v2-sregTM gives monoclinic FeAuSb$_{4}$ (P2/m) (-1.5% (001) biaxial strain) a mean density of states in a window of roughly ±0.2 eV centred on E$_{F}$ of 0.415 states/eV per atom.

DFT (PBEsol) gives orthorhombic RuPdNi$_{2}$B$_{2}$ (Fmm2) (remark: doubtful: the average over energy may be far from the value at the Fermi level itself, and can even change the other way) a mean density of states in a window of roughly ±0.2 eV centred on E$_{F}$ of 0.505 states/eV per atom.

r2SCAN meta-GGA predicts that orthorhombic PbSi$_{4}$ (Imm2) has a mean density of states in a window of roughly ±0.2 eV centred on E$_{F}$ of 0.053 states/eV per atom, a G$_{H}$ of 49.92 GPa, an E$_{VRH}$ of 122.1 GPa, a Poisson's ratio from the Hill-averaged bulk and shear moduli of 0.223, a longitudinal sound velocity v$_{l}$ (polycrystalline) of 5.554 km s⁻¹ and an isotropic aggregate V$_{S}$ of 3.314 km s⁻¹.

r2SCAN+SOC predicts that tetragonal Cs$_{2}$TcFCl$_{5}$ (I4mm) has a mean density of states in a window of roughly ±0.2 eV centred on E$_{F}$ of 1.422 states/eV per atom.

r2SCAN meta-GGA gives tetragonal La$_{2}$P (I4/mmm) (-0.75% (001) biaxial strain) a mean density of states in a window of roughly ±0.2 eV centred on E$_{F}$ of 1.175 states/eV per atom, a ΔE vs. the undeformed cell of 1.276 meV/atom and an average in-plane stress (tensile positive) of -0.939 GPa.

vdW-DF2 predicts that HfVSe3Te (P3m1) (on the lattice of HfTaSe3Te) has a mean density of states in a window of roughly ±0.2 eV centred on E$_{F}$ of 0.483 states/eV per atom, a spin polarisation near the Fermi level of 83.34 % and a maximum site-projected spin moment of 1.372 μ_B.

DFT (PBEsol) gives hcp Pt (P63/mmc) (remark: doubtful) a mean density of states in a window of roughly ±0.2 eV centred on E$_{F}$ of 1.858 states/eV per atom.

r2SCAN meta-GGA gives TaV5Rh2 (P-4m2) (-1% biaxial strain in the (001) plane) (remark: doubtful: the average over energy may be far from the value at the Fermi level itself, and can even change the other way) a mean density of states in a window of roughly ±0.2 eV centred on E$_{F}$ of 0.710 states/eV per atom.

Experimentally, unstrained NbCo2Al (Fm-3m) has an ordered moment of 0.67 μB (for Co). LDA+SOC gives L21 NbCo$_{2}$Al (uniaxial strain ε = -1.5% along [001]) a mean density of states in a window of roughly ±0.2 eV centred on E$_{F}$ of 0.786 states/eV per atom, a maximum site-projected spin moment of 0.802 μ_B and a maximum on-site orbital magnetic moment (absolute value) of 0.030 μ_B.

DFT (PBEsol) gives hexagonal close-packed Ru a mean density of states in a window of roughly ±0.2 eV centred on E$_{F}$ of 0.788 states/eV per atom and an average Fermi velocity of 6.604 10⁵ m/s.

r2SCAN meta-GGA gives tetragonal Fe$_{3}$GeO$_{4}$ (I$\bar{4}$2m) (external pressure of 3 GPa) (remark: not the ground state) a mean density of states in a window of roughly ±0.2 eV centred on E$_{F}$ of 0.352 states/eV per atom, a spin polarisation near the Fermi level of -100 % and a maximum site-projected spin moment of 3.594 μ_B.

DFT (PBEsol) predicts that BaLa2Ir (R-3m) (-1% biaxial strain in the (0001) plane) has a mean density of states in a window of roughly ±0.2 eV centred on E$_{F}$ of 0.920 states/eV per atom, an average Fermi velocity of 2.984 10⁵ m/s, a ΔE vs. the undeformed cell of 1.402 meV/atom and an average in-plane stress (tensile positive) of -0.627 GPa.

HSE06 hybrid DFT predicts that monoclinic Co$_{2}$Ag$_{2}$Rh$_{3}$ (Cm) (using the Co$_{2}$Ag$_{2}$Cu$_{3}$ cell parameters) has a mean density of states in a window of roughly ±0.2 eV centred on E$_{F}$ of 0.398 states/eV per atom, a spin polarisation near the Fermi level of -39.44 % and a maximum site-projected spin moment of 2.346 μ_B.

vdW-DF-cx gives orthorhombic La$_{4}$RhLi$_{3}$ (Pmm2) (using the La$_{4}$RhCu$_{3}$ cell parameters) a mean density of states in a window of roughly ±0.2 eV centred on E$_{F}$ of 0.985 states/eV per atom.

rev-vdW-DF2 gives tetragonal Cu$_{2}$NiSn (P4/mmm) (uniaxial strain ε = -4.5% along [110]) a mean density of states in a window of roughly ±0.2 eV centred on E$_{F}$ of 0.412 states/eV per atom and an average Fermi velocity of 7.400 10⁵ m/s.

MS0 gives rhombohedral Cu$_{3}$In$_{2}$Sn$_{3}$ (R$\bar{3}$m) a mean density of states in a window of roughly ±0.2 eV centred on E$_{F}$ of 0.330 states/eV per atom.

vdW-DF2 gives ε-NbN (under a pressure of 1.5 GPa, starting symmetry P63/mmc) a mean density of states in a window of roughly ±0.2 eV centred on E$_{F}$ of 0.628 states/eV per atom.

r2SCAN meta-GGA predicts that rhombohedral ZrTiV$_{3}$Pt (R3m) has a mean density of states in a window of roughly ±0.2 eV centred on E$_{F}$ of 0.817 states/eV per atom.

r2SCAN+rVV10 predicts that rhombohedral TiNb$_{3}$CN$_{3}$ (R3m) (-4.5% (10$\bar{1}$0) biaxial strain) has a mean density of states in a window of roughly ±0.2 eV centred on E$_{F}$ of 0.355 states/eV per atom.

OFR2 gives tetragonal V$_{5}$Nb$_{3}$ (P4/mmm) a mean density of states in a window of roughly ±0.2 eV centred on E$_{F}$ of 1.596 states/eV per atom.

TPSS gives hexagonal Y$_{3}$Rh$_{2}$ZnIn$_{3}$ (P$\bar{6}$2m) a mean density of states in a window of roughly ±0.2 eV centred on E$_{F}$ of 0.625 states/eV per atom.

In the lab, UAs (phase not stated) shows an ordered moment of 2.2 μB (for U, 4 K, neutron diffraction). DFT (PBEsol) gives hexagonal UAs (P6$_{3}$/mmc) a mean density of states in a window of roughly ±0.2 eV centred on E$_{F}$ of 3.144 states/eV per atom, an average Fermi velocity of 0.716 10⁵ m/s, a spin polarisation near the Fermi level of 89.20 %, a maximum site-projected spin moment of 2.204 μ_B and a ΔE relative to Pm$\bar{3}$m of 446.8 meV/atom.

optPBE-vdW predicts that monoclinic SrP (C2/m) (remark: doubtful: the average over energy may be far from the value at the Fermi level itself, and can even change the other way) has a mean density of states in a window of roughly ±0.2 eV centred on E$_{F}$ of 0.545 states/eV per atom.

DFT-LDA gives Co2Al3 (I4/mmm) (at 4.5 GPa) a mean density of states in a window of roughly ±0.2 eV centred on E$_{F}$ of 0.650 states/eV per atom, a spin polarisation near the Fermi level of -11.54 % and a maximum site-projected spin moment of 0.240 μ_B.

DFT (PBEsol) predicts that WCo4Rh4 (Cm) has a mean density of states in a window of roughly ±0.2 eV centred on E$_{F}$ of 1.346 states/eV per atom, a spin polarisation near the Fermi level of -28.84 % and a maximum site-projected spin moment of 1.365 μ_B.

DFT (PBEsol) gives rhombohedral LaNi$_{4}$Al$_{3}$ (R$\bar{3}$m) a mean density of states in a window of roughly ±0.2 eV centred on E$_{F}$ of 0.594 states/eV per atom.

DFT (PBEsol) gives tetragonal Sr$_{2}$RhZnN (P4/mmm) a mean density of states in a window of roughly ±0.2 eV centred on E$_{F}$ of 0.419 states/eV per atom, a G$_{H}$ of 37.81 GPa, an E$_{VRH}$ of 96.06 GPa, a stiffness matrix element C11 of 117.5 GPa, a stiffness matrix element C12 of 14.46 GPa and a stiffness matrix element C13 of 33.60 GPa.

HSE06 hybrid DFT gives cubic RuZn$_{7}$ (Fm$\bar{3}$m) a mean density of states in a window of roughly ±0.2 eV centred on E$_{F}$ of 0.333 states/eV per atom.

rev-vdW-DF2 gives NbSn2Se6 (C2/m) (on the lattice of NbSn2S6) a mean density of states in a window of roughly ±0.2 eV centred on E$_{F}$ of 0.301 states/eV per atom.

HISS gives Ca2CdPt4Ge3 (P-4m2) a mean density of states in a window of roughly ±0.2 eV centred on E$_{F}$ of 0.373 states/eV per atom.

WC gives tetragonal In$_{3}$Au$_{2}$P$_{5}$ (P4/mmm) (using the In$_{3}$Ga$_{2}$P$_{5}$ cell parameters) a mean density of states in a window of roughly ±0.2 eV centred on E$_{F}$ of 0.440 states/eV per atom.

BEEF-vdW gives rhombohedral HfTa$_{2}$VC$_{3}$ (R3m) (-2% (0001) biaxial strain) a mean density of states in a window of roughly ±0.2 eV centred on E$_{F}$ of 0.700 states/eV per atom, a ΔE vs. the undeformed cell of 13.84 meV/atom and an average in-plane stress (tensile positive) of -9.648 GPa.